- RbZn4SbAs2 (space group P4/mmm): r²SCAN magnetic moment 0.0 μB/atom
- LiCoFeF6 (space group P4_2nm): r2SCAN+U mass per unit volume 3.94 g/cm³, energy above the lowest-energy combination of other phases -13 meV atom⁻¹
- CuNCl (space group P-3m1): r2SCAN+D3 magnetic moment 0.0 μB/atom
- K3PrS3 (space group R3c), gap: HSE06, wavelength: 589, thickness: 500: PBE with independent particles and HSE06's gap ion-clamped dielectric constant within the independent-particle approximation (IPA) 4.43
- CoNi3H (space group Pm-3m): GGA-PBEsol ΔEf 0.0 eV atom⁻¹
- monoclinic EuNbO4: HSE magnetic moment 1.0 μB/atom
- FeCrF6 (space group P2_1/c): HSE ΔEf -2.9 eV atom⁻¹
- IrTe6Br3 (space group R-3c): r2SCAN+D4 energy required to release solid Br 0.70 eV atom⁻¹, mass of bromine liberated in step 1 relative to initial sample mass 20.0 %
- V4TeS8Br4 (space group Pmmn), bands: r2scan: r²SCAN frontier d-electron bandwidth W 1.76 eV, dominant hopping parameter t for the frontier d bands 0.572 eV, dimensionality of the network of ions linked by large transfer integrals 0.00, spread of the on-site energies of the frontier d orbitals 0.18 eV
- KZnAlAs2 (space group P3m1): r2SCAN+rVV10 mass per unit volume 3.99 g/cm³, energy above the lowest-energy combination of other phases -17 meV atom⁻¹, cohesive energy (E_coh) 3.11 eV atom⁻¹
- LuCuTe2 (space group P3m1): r2SCAN+D3 mass per unit volume 7.65 g/cm³, energy above the lowest-energy combination of other phases 36 meV atom⁻¹
- LiAlTe2 (space group I-42d): r²SCAN ΔEf -0.9 eV atom⁻¹
- GdCd2 (space group P6/mmm): r²SCAN bulk elastic modulus 58 GPa
- Ti2O3 (space group Immm): r2SCAN+U+rVV10 magnetic moment 0.0 μB/atom
- alpha-KHF2 (space group I4/mcm): GGA-PBE cell volume per atom 14 Å³ per atom; vs experiment: volume 13.68 Å³/atom (diffraction)
- LuBeC (space group P4_2/mmc): r²SCAN modulus of rigidity (G) 64 GPa, modulus of elasticity 166 GPa
- Zr4Ir7As6 (space group Im-3m): GGA-PBE mass per unit volume 12.65 g/cm³, energy above the lowest-energy combination of other phases 242 meV atom⁻¹, cohesive energy (E_coh) 6.06 eV atom⁻¹, DOS(EF) 0.82 per eV per atom
- LiAgSnTe2 (space group P4/nmm): HSEsol magnetic moment 0.0 μB/atom
- B33 ZrNi (space group Cmcm): r2SCAN+rVV10 mass per unit volume 7.60 g/cm³, energy above the lowest-energy combination of other phases -65 meV atom⁻¹, cohesive energy (E_coh) 5.90 eV atom⁻¹, DOS(EF) 0.48 per eV per atom; vs experiment: cohesive energy 5.88 eV per atom (B33 (CrB type))
- Tl2O3 (space group Fddd): r²SCAN ΔEf -0.6 eV atom⁻¹; vs experiment: Tl2O3 (Ia-3): formation enthalpy -93.3 kcal/mol, or -0.809 eV/atom (298 K)
- LiTi3O5 (space group Cm), compare: mixture: LDA against the same mixture LDA energy relative to the mixture of competing phases -9 meV atom⁻¹
- LaAgOSe (space group P4/nmm): r2SCAN+D4 cell volume per atom 20 Å³ per atom
- Ca2Mn3O8 (space group C2/m): r2SCAN+U+rVV10 (remark: the magnetic order is undecided) magnetic moment 0.7 μB/atom
- Y2Ir3Al (space group R-3m): r²SCAN calculated energy gap 0.0 eV